formula  space group  case  method  result  measured
Pb31TeSe32  C2/m  -  HSEsol  mean atomic volume 28.4 A^3/atom  -
Ge30Sb7  P2/m  -  r2SCAN+rVV10  net magnetization 0.00 μ_B/atom  -
Cu2CdSn3S8  P4332  NM calculation  r2SCAN+rVV10  E_f -0.54 eV/atom  -
Ca2La4CoGe5  P21/m  -  r2SCAN meta-GGA  mean atomic volume 26.1 A^3/atom  -
NaCu3O4  Pm-3n  -  r2SCAN+U  modulus of rigidity 47 GPa; Young modulus 128 GPa  -
Al35Si2P35  P3m1  -  r2SCAN meta-GGA  mean atomic volume 20.6 A^3/atom  -
scheelite-type sodium bismuth tungstate  I-4  -  HSE06 hybrid DFT  calculated electronic band gap 4.22 eV  NaBiW2O8 (alloy, I41/a): band gap 3.5 eV (300 K, optical transmission)
Ni2(Se2O7)(SeO4)  Amm2  -  r2SCAN+U+rVV10  modulus of rigidity 24 GPa; Young modulus 63 GPa  -
Ta2Ru4SnGe  I41/amd  -  r2SCAN meta-GGA  E_f -0.36 eV/atom  -
Mn3FeCo4As2 (001) surface  I4/mmm  -  r2SCAN meta-GGA  WF 3.89 eV  -
BaMoO3  P4/mmm  -  r2SCAN+U  E_hull (compound itself excluded from the hull) -51 meV per atom  -
TlAg13In7Ga7O28  P3  -  HSEsol  calculated electronic band gap 1.68 eV  -
Mg16Zn16OTe31  Cmm2  -  HSEsol  net magnetization 0.00 μ_B/atom  -
Cd2SnS4  I-4  -  HSE06+D3  mean atomic volume 24.4 A^3/atom  -
Zr3Ti3Pb2B  P-62m  -  r2SCAN meta-GGA  largest atom-resolved magnetic moment 0.47 Bohr magnetons; saturation magnetisation μ_0M_s 0.00 T; Fermi-level spin polarization magnitude 0.00 %; min(E_non-FM) − EFM -5 meV per magnetic atom  -
VZn3Ga3  R-3m  -  r2SCAN meta-GGA  K0 106 GPa  -
LaYO3 (lanthanum yttrium oxide)  C2  (011) surface  r2SCAN meta-GGA  surface formation energy 0.88 J/m^2  -
BaCeO3 (barium cerate)  Pnma  -  r2SCAN meta-GGA  E_f -3.43 eV/atom  formation enthalpy -1688.6 kJ/mol, or -3.5002 eV/atom (perovskite, powder, 298 K, solution calorimetry)
MnBrCl (100) surface  Pmmn  -  r2SCAN+rVV10  surface formation energy 0.20 J/m^2  -
Al5GeSe4  P31m  -  r2SCAN meta-GGA  E_f -0.63 eV/atom  -
antifluorite magnesium stannide (100) surface  -  -  RPBE  ΔE_H (RPBE) 0.48 eV; ΔE_S (RPBE) -1.26 eV; RPBE adsorption energy of H relative to that of S 1.73 eV  -
BaSrBiInS5  Cmc21  (010) surface  r2SCAN+rVV10  surface formation energy 0.61 J/m^2  -
Hf3GeO8  I-42m  -  r2SCAN meta-GGA  E_f -3.32 eV/atom  -
SiAs2O5  Pbcm  (001) surface  r2SCAN meta-GGA  ionization potential 6.36 eV  -